First-principles data

DFT-PBEsol predicts that ordered Hf0.25Ti0.75O2 (P2/m) (under biaxial strain of -1.5% in the (001) plane, other dimensions fixed) has a calculated Eg^dir of 2.076 eV.

DFT-PBEsol gives BAl3P2As2 (P3m1) an atomic volume of 19.4 A^3/atom.

DFT-PBEsol gives Ba2FeTeO6 (Fm-3m) an E_form of -2.00 eV atom⁻¹.

DFT-PBEsol gives Pd3Sn (Pm-3m) (lattice fixed to that of CoPd3) (remark: doubtful) an electronic DOS in a window of about ±0.2 eV centered on the Fermi energy of 0.235 states/eV per atom.

PET-MAD-S 1.6 (machine-learned potential) gives Sr2TiNbO6 (Fm-3m) (+1% uniaxial strain along [110]) a ΔE vs. the undeformed cell of 0.970 meV/atom and a uniaxial stress (+ tensile, − compressive) of 2.431 GPa.

HSE06@PBE predicts that ordered Sn0.5Ge0.5O2 (Cmmm) (uniaxial [010] strain of -1.2%) has a calculated Eg^dir of 2.868 eV.

DFT-PBEsol predicts that an atomically thin sheet of GeGa2Te4 (lattice fixed to that of GeSb2Te4) has a mean nearest-neighbour (NN) spacing of 2.811 Å, a vertical height h between the lowest and highest atoms of 9.681 Å and an average nearest-neighbor distance at the 6-coordinate Ga site of 2.893 Å.

DFT-PBE predicts that EuZn2Ge2 (P4/nmm) (+3% shear strain between [110] and [001]) has a total magnetic moment per atom of 1.38 Bohr magnetons per atom. Measurements on unstrained EuZn2Ge2 (I4/mmm) find a saturation moment per atom of 1.32 μB (powder, in a saturating field, 2 K, magnetization at 5.5 T).

optB86b-vdW gives ordered Hf0.5Zr0.5O2 (P-4m2) an atomic volume of 11.1 A^3/atom.

PBE+U gives MnNi2Sr7O12 (C2) a largest single-site spin moment (m_max) of 3.870 μB.

PBE+D3(BJ) predicts that MoWS2Se2 (P3m1) has a cell parameter a of 3.213 Å, a unit-cell edge length c of 12.44 Å, a ρ_calc of 7.497 g/cc and a mean nearest-neighbour (NN) spacing of 2.448 Å.

DFT-PBEsol gives an atomically thin sheet of GeSb2SeTe3 (remark: doubtful) a VBM depth below vacuum of 4.51 eV.

DFT-PBEsol gives Si3P4 (P31c) an elastic stiffness constant C13 of 32.23 GPa, an elastic stiffness constant C33 of 131.9 GPa and an elastic stiffness constant C44 of 28.10 GPa.

DFT (LDA) predicts that ordered GeS0.5Te0.5 (Cm) (-2.25% (100) biaxial strain) has a maximum first-shell bond length around germanium of 3.067 Å and an out-of-plane strain normal to (100) of 2.483 %.

vdW-DF-cx gives lead selenide (Cmcm) an atomic volume of 28.6 A^3/atom. Experiment gives PbSe (Fm-3m) a volume of 28.71 Å³/atom (diffraction).

PBE+U gives Li3SbNi2O6 (C2/m) a largest single-site spin moment (m_max) of 1.770 μB. Experiment gives it an ordered moment of 1.62 μB (for Ni, low-temperature neutron powder diffraction).

PET-OMAD-S (machine-learned potential) predicts that AlTc2 (I4/mmm) (-2.25% [001] uniaxial strain, lateral dimensions fixed) has a min. optical phonon freq. at Γ (imag. as negative) of 274.2 1/cm.

SevenNet-0 (machine-learned potential) predicts that beta-potassium carbonate (C2/c) (uniaxial [010] strain of +0.5%) has a ΔE vs. the undeformed cell of 0.064 meV/atom and a uniaxial stress (+ tensile, − compressive) of 0.252 GPa.

PET-OMAD-S+D3(BJ) (machine-learned potential) predicts that mercurous bromide (I4/mmm) (applied [110]–[001] shear of +3.38%) has a ΔE vs. the undeformed cell of 0.941 meV/atom and a shear stress component of 0.320 GPa.

DFT-PBEsol predicts that Sn2Ag3Au3 (Pmm2) (uniaxial [010] strain of -1.6%) has an atomic volume of 18.8 A^3/atom.

PET-MAD-S 1.6+D3(BJ) (machine-learned potential) gives MoSTe (R3m) an atomic volume of 21.0 A^3/atom.

DFT-PBEsol gives Ca6N2PSb (P4/mmm) an atomic volume of 21.3 A^3/atom.

HSE06@PBE gives Mg2SnSiO6 (R3) a calculated Eg^dir of 5.376 eV.

DFT-PBEsol predicts that Al2PAs (P3m1) (+3% biaxial strain in the (0001) plane) (remark: without LO-TO splitting) has a highest optical phonon frequency at Γ of 402 1/cm.

rSCAN predicts that an atomically thin sheet of molybdenum trioxide (biaxially strained in plane by +0.75%) has a calculated bandgap energy of 2.06 eV.

DFT-PBEsol gives xenotime YPO4 (I41/amd) (+2.25% shear strain between [100] and [001]) (remark: without LO-TO splitting) a highest optical phonon frequency at Γ of 1037 1/cm. In the lab, unstrained YPO4 (I41/amd) shows a highest zone-centre phonon of 1056 cm⁻¹ (295 K, micro-Raman).

DFT-PBE gives Zr5HfN6 (C2/m) (uniaxial [001] strain of +1.5%) an atomic volume of 12.1 A^3/atom.

DFT-r2SCAN gives Ru4HfZrSi4 (P4/mmm) an atomic volume of 15.4 A^3/atom.

DFT (LDA) predicts that tetragonal lithium indium oxide (at 20 GPa) (remark: doubtful) has a hole eff. mass (directional harmonic avg.) of 0.691 m_e.

DFT-HSE06 predicts that ordered Mo0.25W0.75S2 (R3m) (-2.25% (0001) biaxial strain) has a calculated Eg^dir of 2.029 eV. In experiments on Mo0.25W0.75S2 (alloy, P63/mmc), the band gap is 2.27 eV (1 layer, 300 K, scanning tunnelling spectroscopy).

DFT-PBEsol gives V3Bi3N8 (Pm) a hole eff. mass (directional harmonic avg.) of 0.892 m_e.

DFT-PBE gives CdPbH4 (P4/mmm) a ρ_calc of 7.028 g/cc, a mean nearest-neighbour (NN) spacing of 2.281 Å, a cell parameter a of 3.765 Å, a unit-cell edge length c of 5.395 Å and an average nearest-neighbor distance at the 10-coordinate H site of 2.531 Å.